When SrLaZnRuO6 [Pc] is calculated with r2SCAN meta-GGA, the E<sub>f</sub> is -2.4 eV/atom.
When NbFeB (niobium iron boride) [Cmcm] is calculated with r2SCAN meta-GGA, the E<sub>f</sub> is -0.5 eV/atom.
We ran r2SCAN+rVV10 on BaAl<sub>2</sub>Te<sub>4</sub> (barium aluminum telluride) [P4/nbm] and found that its E<sub>f</sub> is -1.1 eV/atom.
When NaNbO<sub>2</sub> (sodium niobium oxide) [P6<sub>3</sub>/mmc] is calculated with r2SCAN+rVV10, the E<sub>f</sub> is -2.5 eV/atom.
We ran r2SCAN+rVV10 on antifluorite Na<sub>2</sub>S and found that its E<sub>f</sub> is -1.3 eV/atom. As measured, it has a formation enthalpy of -365 kJ/mol (298 K, thermochemical tables).
When Cr<sub>2</sub>VO<sub>6</sub> (chromium vanadium oxide) [P4<sub>2</sub>/mnm] is calculated with r2SCAN meta-GGA, the E<sub>f</sub> is -2.4 eV/atom.
When CaLaNi [Cmcm] is calculated with r2SCAN meta-GGA, the E<sub>f</sub> is -0.2 eV/atom.
When PrOs2 [Fd-3m] is calculated with GGA-PBEsol, the E<sub>f</sub> is 0.0 eV/atom.
When Rb6Li2MnW6O24·12H2O [R-3m] is calculated with r2SCAN+U+rVV10, the E<sub>f</sub> is -1.7 eV/atom.
When Ga<sub>2</sub>Al<sub>4</sub>O<sub>8</sub>(O<sub>2</sub>) [Pnnm] is calculated with r2SCAN meta-GGA, the E<sub>f</sub> is -2.6 eV/atom.
We ran r2SCAN meta-GGA on Ba<sub>2</sub>In<sub>2</sub>O<sub>5</sub> (barium indium oxide) [Ima2] and found that its E<sub>f</sub> is -2.3 eV/atom.
When Zn2Ge2Sb3P [C2] is calculated with r2SCAN meta-GGA, the E<sub>f</sub> is -0.1 eV/atom.
When MoC [F-43m] is calculated with r2SCAN meta-GGA, the E<sub>f</sub> is 0.4 eV/atom. Experiment gives MoC (phase not stated) a formation enthalpy of -2 kcal/mol, or -0.0434 eV/atom (298 K).
When Ag<sub>2</sub>NiO<sub>2</sub> (silver nickel oxide) [C2/m] is calculated with r2SCAN meta-GGA, the E<sub>f</sub> is -0.6 eV/atom.
We ran r2SCAN meta-GGA on Ba<sub>2</sub>NBr [R-3m] and found that its E<sub>f</sub> is -1.4 eV/atom.
We ran r2SCAN meta-GGA on As<sub>2</sub>Se<sub>5</sub> [P2<sub>1</sub>/c] and found that its E<sub>f</sub> is -0.1 eV/atom.
We ran r2SCAN meta-GGA on CuCdF<sub>4</sub> (copper cadmium fluoride) [I4/mcm] and found that its E<sub>f</sub> is -2.2 eV/atom.
When Ba<sub>3</sub>ZnSi<sub>3</sub> (barium zinc silicide) [Imm2] is calculated with r2SCAN meta-GGA, the E<sub>f</sub> is -0.5 eV/atom.
We ran r2SCAN meta-GGA on BaAg2In5 [Immm] and found that its E<sub>f</sub> is -0.3 eV/atom.
We ran r2SCAN+rVV10 on Bi6TeO12 [R-3] and found that its E<sub>f</sub> is -1.3 eV/atom.
We ran r2SCAN meta-GGA on Zr2B [R-3m] and found that its E<sub>f</sub> is -0.4 eV/atom.
When the La-Cu compound LaCu [Cmcm] (spin-paired calculation) is calculated with r2SCAN meta-GGA, the E<sub>f</sub> is -0.1 eV/atom.
We ran r2SCAN+U on Cs<sub>4</sub>V<sub>2</sub>O<sub>7</sub> (cesium vanadium oxide) [C2/m] and found that its E<sub>f</sub> is -2.4 eV/atom.
We ran r2SCAN meta-GGA on matlockite-type BaClF and found that its E<sub>f</sub> is -3.6 eV/atom.
We ran r2SCAN+rVV10 on CaAuAs (calcium gold arsenide) [P6<sub>3</sub>/mmc] and found that its E<sub>f</sub> is -1.0 eV/atom.
When ZnAl<sub>2</sub>GeN<sub>4</sub> [I-42m] is calculated with r2SCAN+rVV10, the E<sub>f</sub> is -1.0 eV/atom.
When TiAsTe [Immm] is calculated with r2SCAN+rVV10, the E<sub>f</sub> is -0.8 eV/atom.
We ran r2SCAN+rVV10 on BaBi<sub>2</sub>W<sub>2</sub>Mo<sub>2</sub>O<sub>16</sub> [C2/c] (spin-paired calculation) and found that its E<sub>f</sub> is -2.2 eV/atom.
We ran vdW-DF3-opt2 on AuSeO<sub>3</sub> [P-1] and found that its E<sub>f</sub> is -0.5 eV/atom.
When fluorite-type RaF<sub>2</sub> is calculated with r2SCAN+U, the E<sub>f</sub> is -4.1 eV/atom.
We ran r2SCAN+rVV10 on TlBiTe<sub>2</sub> (thallium bismuth telluride) [R-3m] and found that its E<sub>f</sub> is -0.3 eV/atom.
We ran PBE0 on Sr<sub>5</sub>(BO<sub>3</sub>)<sub>3</sub>Cl [C222<sub>1</sub>] and found that its E<sub>f</sub> is -3.0 eV/atom.